{"compound": "La2BiO2", "space_group": "I4/mmm", "method": "DFT (r2SCAN)", "volume [Å³ per atom]": 23.7}
{"compound": "AgBiW2O8", "space_group": "I-4", "method": "DFT (r2SCAN)", "volume [Å³ per atom]": 13.5}
{"compound": "He2FeZrF6", "space_group": "I4/mmm, no. 139", "method": "r2SCAN+U", "volume [Å³ per atom]": 13.6}
{"compound": "Sr2NiTaO6", "space_group": "I4/m", "method": "DFT (r2SCAN)", "volume [Å³ per atom]": 12.0}
{"compound": "Ba3N", "space_group": "P6_3/mcm, no. 193", "method": "r2SCAN+rVV10", "volume [Å³ per atom]": 44.7}
{"compound": "Cd2AlSbO6", "space_group": "P2_1/c, no. 14", "method": "DFT (r2SCAN)", "volume [Å³ per atom]": 10.9}
{"compound": "Na2Mg3Cl8", "space_group": "R-3m, no. 166", "method": "DFT (r2SCAN)", "volume [Å³ per atom]": 23.4}
{"compound": "K2HgSnAs2", "space_group": "Ibam", "method": "HSEsol", "volume [Å³ per atom]": 30.2}
{"compound": "Ag4P2O7", "space_group": "Cm", "method": "DFT (r2SCAN)", "volume [Å³ per atom]": 14.9}
{"compound": "KFeO2", "space_group": "I-42d, no. 122", "method": "r2SCAN+rVV10", "volume [Å³ per atom]": 15.3, "measured": "KFeO2 (Pbca): volume = 15.55 Å³/atom (diffraction)"}
{"compound": "BaSrYPaO6", "space_group": "R3, no. 146", "method": "DFT (r2SCAN)", "volume [Å³ per atom]": 16.3}
{"compound": "Cs2HfCl6", "space_group": "Fm-3m, no. 225", "method": "DFT-PBE", "volume [Å³ per atom]": 34.5}
{"compound": "K2Cu4Te3", "space_group": "P-62m, no. 189", "method": "r2SCAN+rVV10", "volume [Å³ per atom]": 28.7}
{"compound": "layered perovskite K2NiF4", "method": "r2SCAN+U", "volume [Å³ per atom]": 15.0, "measured": "volume = 14.99 Å³/atom (diffraction)"}
{"compound": "K2MgCrF6", "space_group": "I4/mmm, no. 139", "method": "r2SCAN+U", "volume [Å³ per atom]": 13.6}
{"compound": "Zr6OsAs2", "space_group": "P-62m, no. 189", "method": "DFT (r2SCAN)", "volume [Å³ per atom]": 20.0}
{"compound": "Pb3WO6", "space_group": "R3m, no. 160", "system": "without spin polarization", "method": "DFT (r2SCAN)", "volume [Å³ per atom]": 17.5}
{"compound": "Cs2SrMgBi2", "space_group": "Pccm", "method": "r2SCAN+rVV10", "volume [Å³ per atom]": 43.2}
{"compound": "BaMgI4", "space_group": "I-4, no. 82", "method": "r2SCAN+rVV10", "volume [Å³ per atom]": 42.2}
{"compound": "CsBaBi", "space_group": "F-43m, no. 216", "method": "r2SCAN+rVV10", "volume [Å³ per atom]": 53.9}
{"compound": "K3GaF6", "space_group": "Fm-3m", "method": "DFT-PBE", "volume [Å³ per atom]": 17.4, "measured": "volume = 16.26 Å³/atom (diffraction)"}
{"compound": "BaPbNi2O6", "space_group": "P312", "method": "DFT (r2SCAN)", "volume [Å³ per atom]": 14.8}
{"compound": "HgCoF8", "space_group": "C2/m", "method": "r2SCAN+U", "volume [Å³ per atom]": 13.7}
{"compound": "RuVO5", "space_group": "Imma, no. 74", "method": "r2SCAN+U", "volume [Å³ per atom]": 14.1}